Simulation summary

BeCl2 in I-43m by PBE0 -> volume per atom 26.5 Å^3/atom [experiment: BeCl2 (Ibam): volume = 22.58 Å³/atom (diffraction)]